Computed values

tetragonal GdPt$_2$Ge$_2$(100) surface (#129), film thickness 8.5 Å | DFT-r2SCAN | surface energy 1.09 J/m2
rhombohedral YSc$_3$In$_4$N$_8$ (#160) | r2SCAN+D3(BJ)+SOC | energy of formation -1.08 eV/atom
NiCuAl (I4mm), (110) surface, 6.2 Å film | DFT-PBEsol | density of states within about 0.2 eV of the Fermi level 0.429 states/eV per atom
monoclinic HfVSe$_4$ (#11), 2D slab, N = 2 layers | rVV10 | cleavage energy 0.44 J/m2
hexagonal YRuGa (#187), $\mathrm{Vac_{Ru}}^{×}$ center, supercell size: 36 atoms | DFT-r2SCAN | mean outward shift of the defect site's first shell of neighbours 0.049 Å | largest shift of a host atom 0.053 Å
ZrP$_2$O$_6$F$_2$, $\mathrm{Vac_{F}}^{×}$ center in a sheet, supercell size: 33 atoms | TASK | net spin moment of the cell 1 μB | largest spin moment on one atom 0.308 μB
rhombohedral Sr$_2$BiI (#166) | DFT-PBEsol | elastic Debye temperature 153.2 K
cubic lithium iodide (LiI) (#225), (110) facet, film thickness 10.5 Å | DFT-PBEsol | electron affinity 2.10 eV; vs measured: LiI (Fm-3m): electron affinity = 1.4 eV
tetragonal Ti$_4$In$_2$C(001) surface (#141), film thickness 6.4 Å | DFT-PBEsol | surface energy 1.25 J/m2
2H-cadmium iodide (#164), 2D slab, 1 ML | DFT-r2SCAN | theoretical band gap 2.92 eV; vs measured: CdI2 (P-3m1): band gap = 3.48 eV (an indirect gap, at 77 K, by optical absorption, on a single crystal)
wolframite-type scandium tantalate (#13), $\mathrm{Ge_{Sc}}$ center, 1 in every 4 substituted | vdW-DF3-opt2 (remark: doubtful: it includes the strain energy of another functional's geometry) | substitution energy 7.09 eV
monoclinic Sr$_2$Pd$_4$BiSb (#15) | BEEF-vdW (remark: doubtful: it includes the strain energy of another functional's geometry) | energy of formation -0.67 eV/atom
tetragonal TaW$_5$Au$_2$ (#115) | DFT-PBEsol | density of states within about 0.4 eV of the Fermi level 0.800 states/eV per atom
demicheleite-(Cl) (bismuth sulfochloride), $\mathrm{Ge_{Bi}}$ center, 1 in every 8 substituted | HLE17 (remark: doubtful) | theoretical widest gap near the Fermi level 1.201 eV; vs measured: undoped BiSCl (SbSI type, Pnma): band gap = 1.89 eV
tetragonal La$_2$Cu$_2$Ga(101) surface (#127), film thickness 3.5 Å | DFT-HSE06 | work function 2.73 eV
hexagonal La$_2$RhSi$_3$ (#191), $\mathrm{Ga_{Si}}$ center, 1 in every 12 substituted | DFT-r2SCAN | lattice constant a 8.334 Å | lattice constant c 4.353 Å | mean distance from the doped site to its 3 nearest neighbours 2.448 Å | change in volume per atom 0.576 %
tetragonal ordered MnRuRhSi$_{0.5}$Ge$_{0.5}$ (#115) | DFT-PBEsol | density 9.906 g/cm³ | mean distance to the nearest neighbour 2.552 Å | mean distance from Ge to its 8 nearest neighbours 2.582 Å | mean distance from Si to its 8 nearest neighbours 2.544 Å
rhombohedral Cd$_3$Sn$_3$WO$_{12}$ (#146) | DFT-r2SCAN | theoretical widest gap near the Fermi level 2.043 eV | theoretical gap between filled and empty levels 2.043 eV
K3F2Br (Immm), (010) surface, 13.1 Å film | HSE12 | electron affinity 0.85 eV
TlHgInBr6 (P312) | DFT-r2SCAN (remark: doubtful: two programs disagree under PBEsol) | lattice constant c 7.207 Å
monoclinic K$_2$S$_2$O$_5$(010) surface (#11), film thickness 12.3 Å | HISS (remark: doubtful: it includes the strain energy of another functional's geometry) | surface energy 0.28 J/m2
Mn4Ir2Co4NiPdGa4 (I-42m) | DFT-PBEsol | theoretical band gap 0.00 eV
tetragonal TiNbMoGa (#99), $\mathrm{Ge_{Ga}}$ center, 1 in every 8 substituted | DFT-PBEsol | density of states within about 0.4 eV of the Fermi level 0.533 states/eV per atom
rhombohedral Ag$_3$NO$_3$Se (#161), $\mathrm{Sn_{N}}$ center, 1 in every 4 substituted | PET-OMat-S (machine-learned potential) | substitution energy -1.05 eV